DFT results

Formula; Space group; System; Method; Remark; Result; lab value
CdCoC2O6; R-3, No. 148; neutral interstitial F atom, 40-atom cell, from the pure elements; r2SCAN; doubtful; E_form -0.22 eV; -
Ga3PAs2; C222; neutral P vacancy, 24-atom cell, from the pure elements; LDA; doubtful: it includes the strain energy of another functional's geometry; E_form 3.30 eV; -
FePt2Ni8 (100) surface; C2/m, No. 12; 18.5 Å film; PBEsol; -; electron work function 5.02 eV; -
HfTaNb2C4 (11-20) surface; R3m, No. 160; 6.3 Å film; r2SCAN; -; electron work function 3.87 eV; -
ordered WS0.25Te1.75; P3m1, No. 156; neutral Te vacancy (site 3 of 7), 36-atom cell; PBEsol; -; "net spin magnetisation per cell 0.000 μB; largest on-site spin moment 0.000 μB"; -
SrPd2Bi2; P-1, No. 2; Sb incorporated on the Bi sublattice (5-fold site), 1 in 12; r2SCAN; -; DOS within ~0.4 eV of EF 0.446 states/eV per atom; -
LaScP; I4/mmm; Zr substituting for Sc, 10% Zr; PBEsol; -; DOS within ~0.4 eV of EF 1.188 states/eV per atom; -
monoclinic As2Te3; -; Au incorporated on the As sublattice (6-fold site), 1 in 12; HSE06; -; computed highest occupied to lowest unoccupied eigenvalue gap 0.076 eV; -
LaAu2ZnAl2; P-3m1, No. 164; -; SevenNet-l3i5 (machine-learned potential); without LO-TO splitting; highest optical phonon frequency at Γ 231 1/cm; -
Ga6P3As2Sb; Pm; neutral P vacancy (site 2 of 3), 24-atom cell; HSE06; -; computed highest occupied to lowest unoccupied eigenvalue gap 0.000 eV; -
La3Ni3Au3Sn5Sb; P2, No. 3; far pair; SCAN+rVV10; -; DOS within ~0.4 eV of EF 0.392 states/eV per atom; -
AgAlTe2; I-42d, No. 122; Hf incorporated on the Ag sublattice, 1 in 10; r2SCAN+D3(BJ)-ATM; doubtful; substitutional energy 2.46 eV; -
Ca2PdAu; Cmmm, No. 65; -; SCAN; -; DOS within ~0.4 eV of EF 0.432 states/eV per atom; -
Ba6As4BiSb; P31m, No. 157; -; r2SCAN; -; electron effective mass m* 0.29 m₀; -
Ga2Si2O7; P21/c; (010) surface, 4.7 Å film; HSEsol; -; E_vac − E_VBM 8.63 eV; -
CaZn2P2 (10-11) surface; P-3m1, No. 164; 12.3 Å film; LDA; -; E_vac − E_VBM 4.99 eV; CaZn2P2 (P-3m1): ionisation energy = 5 eV (powder, photoelectron yield spectroscopy)
La5Sn2Ge (010) surface; Pbam, No. 55; 19.0 Å film; r2SCAN; -; DOS within ~0.2 eV of EF 0.974 states/eV per atom; -
YGa3Al2; P-3m1; (10-10) surface, 7.8 Å film; HSE06; -; electron work function 4.31 eV; -
TmFe4Si2; P42/mnm, No. 136; -; HSEsol; -; magnetic moment 1.72 Bohr magnetons per atom; -
Zr4Co7Ge3Si3; R3m; neutral Si-on-Co antisite (6-fold site), 34-atom cell; PBEsol; -; DOS within ~0.4 eV of EF 0.630 states/eV per atom; -
ZrFe4SiGe; Cmmm; -; r2SCAN; doubtful; "maximum zone-centre vibrational frequency of the computational cell 420.0 1/cm; energy relative to the composition-weighted average of ZrFe4Si2 and ZrFe4Ge2 in their P42/mnm forms 2.690 meV/atom"; -
AuSb; Fm-3m, No. 225; -; PET-MAD-S 1.6 (machine-learned potential); -; cell volume per atom 23.3 Å³/atom; -
HfTiSnSe6; Cm, No. 8; -; r2SCAN+D3(BJ); -; cell volume per atom 24.7 Å³/atom; -
Cu5Sn; F-43m, No. 216; Cd incorporated on the Sn sublattice, 1 in 4; LDA; -; DOS within ~0.4 eV of EF 0.374 states/eV per atom; -